ScAu2 (I4/mmm): calculated and measured properties

Formation energy
- calculated, PET-MAD (a learned potential that was trained on r2SCAN), at its own relaxed structure and not DFT's: -0.863 eV/atom
- calculated, AM05: -0.83 eV/atom
- calculated, HSE06: -0.853 eV/atom
- calculated, PBE: -0.831 eV/atom
- calculated, revPBE: -0.813 eV/atom
- calculated, PET-OMAD-S (machine-learned potential): -0.851 eV/atom
- calculated, MS2: -0.845 eV/atom
- calculated, r2SCAN: -0.874 eV/atom
- calculated, PBE0: -0.853 eV/atom
- calculated, r2SCAN+rVV10, corrected for spin-orbit coupling: -0.889 eV/atom
- calculated, LDA: -0.888 eV/atom
- calculated, PBEsol: -0.85 eV/atom
- calculated, vdW-DF2: -0.842 eV/atom
- calculated, PET-OMat (a learned potential that was trained on PBE), at its own relaxed structure and not DFT's: -0.836 eV/atom
- expt.: -250.2 kJ/mol, or -0.8644 eV/atom (formation enthalpy, high-temperature direct synthesis calorimetry)

Lattice constant a
- calculated, PBE0: 3.525 Å
- calculated, rev-vdW-DF2: 3.539 Å
- calculated, rVV10: 3.59 Å
- calculated, LDA: 3.477 Å
- calculated, vdW-DF-cx: 3.512 Å
- calculated, LAK: 3.599 Å
- calculated, r2SCAN: 3.542 Å
- calculated, revPBE: 3.594 Å
- calculated, PBE+D3: 3.512 Å
- calculated, BEEF-vdW: 3.591 Å
- calculated, PBE: 3.567 Å
- calculated, PBEsol: 3.508 Å
- calculated, MS2: 3.513 Å
- calculated, HSE06: 3.529 Å
- expt.: 3.508 Å (MoSi2 type)

Melting point
- calculated, PBEsol: 1717 K
- expt.: 1865 K (polycrystal, high-temperature DTA)

Lattice constant c
- calculated, vdW-DF3-opt2: 8.744 Å
- calculated, PBE+D3: 8.728 Å
- calculated, revPBE+D3: 8.697 Å
- calculated, HSE06: 8.733 Å
- calculated, vdW-DF2: 9.074 Å
- calculated, r2SCAN: 8.757 Å
- calculated, HSE06+D3: 8.669 Å
- calculated, PBEsol: 8.691 Å
- calculated, RPBE: 8.904 Å
- calculated, LDA: 8.598 Å
- calculated, r2SCANh: 8.79 Å
- calculated, PBE0: 8.847 Å
- calculated, PBE: 8.819 Å
- calculated, rVV10: 8.901 Å
- expt.: 8.725 Å (MoSi2 type)